First-principles data

compound  symmetry  case  method  remark  result  expt.
CaCu9Cd2  -  thin (100)-oriented layer, thickness ~8 Å, Hg replacing the outermost Cd atoms  LDA  -  DOS near E_F (about ±0.2 eV) 0.358 states/eV per atom  -
Pt5S4Se5Te  P3m1  neutral Pt vacancy (site 2 of 5), 45-atom cell  r2SCAN  -  DOS near E_F (about ±0.4 eV) 0.283 states/eV per atom  -
Ag2CdGeS4  Pna21  Ga substituting for Cd, 1 in 4  HSE06  -  energy of substitution 1.2 eV  -
Cd2STe  Pmn21  -  r2SCAN  -  formation energy from the elements -0.7 eV/atom  -
InGa4As2Sb3  I-4m2  (100) face, film thickness 8.5 Å  PBEsol  -  surface energy σ 0.5 J m-2  -
TiHfCN  P4mm  O substituting for C (site 1 of 3), 1 in 12  r2SCAN  -  DOS near E_F (about ±0.4 eV) 0.299 states/eV per atom  -
Mg4ZnIn5  P4/mmm  (110) surface, 8.9 Å film  r2SCAN+SOC  -  DOS near E_F (about ±0.2 eV) 0.394 states/eV per atom  -
TiTa3V8  P3m1  neutral V vacancy (site 2 of 4), 36-atom cell  r2SCAN  -  DOS near E_F (about ±0.4 eV) 1.194 states/eV per atom  -
CaPd2Ga3  P6/mmm  tantalum at the calcium position (Ta_Ca), 1/6 substitution  rev-vdW-DF2  doubtful: it includes the strain energy of another functional's geometry  energy of substitution 2.3 eV  -
NbTi5C6  P-3m1  tungsten at the titanium position (W_Ti) (site 1 of 3), 1/20 substitution  HSE06  -  DOS near E_F (about ±0.4 eV) 0.192 states/eV per atom  -
AuCuIn2Te4  I-42m  -  PBEsol+U  -  theoretical highest occupied to lowest unoccupied eigenvalue gap 0.000 eV  -
rock-salt InP  Fm-3m  tellurium at the indium position (Te_In), 1/27 substitution  r2SCAN  -  energy of substitution 0.8 eV  -
PdAuSnSb  -  (11-20) film, about 8 Å thick  HSE06  -  work function φ 4.7 eV  -
titanite-type CaGe2O5  C2/c  cadmium at the calcium position (Cd_Ca), with 25% cadmium  DD-r2SCANH  -  theoretical maximum bandgap in the neighbourhood of the Fermi energy 5.828 eV; theoretical highest occupied to lowest unoccupied eigenvalue gap 5.828 eV  -
InAl2NAs2  Cm  -  PET-MAD-S 1.6 (machine-learned potential)  -  θ_D from elastic constants 385.3 K  -
LaPd2Sb2  Cmme  Y substituting for La, 1 in 6  r2SCAN  -  lattice parameter along the a axis 6.597 angstrom; cell parameter along the b axis 6.613 angstrom; lattice parameter c 10.47 angstrom; mean dopant-site bond length (CN = 18) 3.560 angstrom; relative change in volume per atom -0.561 %  -
CrRhAs  P-62m  -  AM05  not the ground state  DOS near E_F (about ±0.2 eV) 0.811 states/eV per atom; spin polarisation near the Fermi level 34.34 %; highest spin magnetic moment among all atomic sites 3.232 μ_B  ordered moment = 2.21 μB (for Cr, 3.5 K, neutron powder diffraction)
Pt2AuZn7  P3m1  (11-20) face, film thickness 4.3 Å  vdW-DF3-opt1  -  work function φ 4.5 eV  -
TiAuAl  F-43m  scandium at the titanium position (Sc_Ti), 1/8 substitution  HSE06  -  theoretical maximum bandgap in the neighbourhood of the Fermi energy 0.680 eV; theoretical highest occupied to lowest unoccupied eigenvalue gap 0.000 eV; net spin magnetic moment per cell 1 μ_B; highest spin magnetic moment among all atomic sites 0.138 μ_B  -
Pt6Cu2Zn  Fmmm  -  r2SCAN  -  mean atomic volume 14 Å3/atom  -
tetragonal ZrO2  -  -  HSE06  -  lattice parameter along the a axis 3.588 angstrom; lattice parameter c 5.200 angstrom  a = 3.592, c = 5.179 Å (diffraction)
CdZn4SeTe4  Cm  antimony at the cadmium position (Sb_Cd), 1/5 substitution  r2SCAN  -  energy of substitution 2.8 eV  -
BaCaAsP  P3m1  -  HSE06  -  Hill shear modulus 26.98 GPa; E_VRH 67.21 GPa; mixing enthalpy with respect to P-6m2 BaCaAs2 and P-6m2 BaCaP2 8.488 meV atom⁻¹; Poisson's ratio from the Hill-averaged bulk and shear moduli 0.245; polycrystalline P-wave velocity 4.532 km s⁻¹; transverse elastic wave velocity in the polycrystal 2.633 km s⁻¹  -
Y2TeS  P6_3/mmc  (11-20) face, film thickness 4.0 Å  r2SCAN  -  work function φ 3.5 eV  -
BaAlSiF  P4/nmm  -  LDA  doubtful: it includes the strain energy of another functional's geometry  formation energy from the elements -1.8 eV/atom  -
V2CAs2  R-3m  -  PBEsol+DMFT  -  theoretical energy gap 0.0 eV  -
RuNi2Cu  R3m  (11-20) surface, 3.8 Å film  PBEsol  doubtful  DOS near E_F (about ±0.2 eV) 1.526 states/eV per atom  -
Ag2CuAl2  R3m  (11-20) face, film thickness 7.1 Å  r2SCAN  -  DOS near E_F (about ±0.2 eV) 0.334 states/eV per atom  -
PdAl4Si  R-3m  zinc at the aluminum position (Zn_Al) (4-fold site), 1/16 substitution  r2SCAN  doubtful  DOS near E_F (about ±0.4 eV) 0.315 states/eV per atom  -
BaCa2Br6  P-31m  -  DD-RSH-CAM  -  theoretical maximum bandgap in the neighbourhood of the Fermi energy 7.685 eV; theoretical highest occupied to lowest unoccupied eigenvalue gap 7.685 eV  -
Li4NpO5  I4/m  -  PBEsol+U+D4  -  highest spin magnetic moment among all atomic sites 0.984 μ_B  -
ZrTa2AlC2  P6_3/mmc  -  PBEsol  doubtful: the average over energy may be far from the value at the Fermi level itself, and can even change the other way  DOS near E_F (about ±0.4 eV) 0.283 states/eV per atom  -